hybrid DFT (HSE06) gives Ge$_{7}$C (Cm) a cell volume per atom of 19.8 A^3/atom.
DFT-LDA gives RbAgS (P-6m2) a cell volume per atom of 24.9 A^3/atom.
DFT (r2SCAN) gives marcasite-type FeSe2 (Pnnm) (at 2 GPa) a cell volume per atom of 16.2 A^3/atom. As measured, FeSe2 (Pnnm) at ambient pressure has a volume of 16.48 Å³/atom (50 K, diffraction).
r2SCAN+rVV10 predicts that Sn$_{3}$S$_{2}$I$_{2}$ (C2/m) has a cell volume per atom of 33.0 A^3/atom.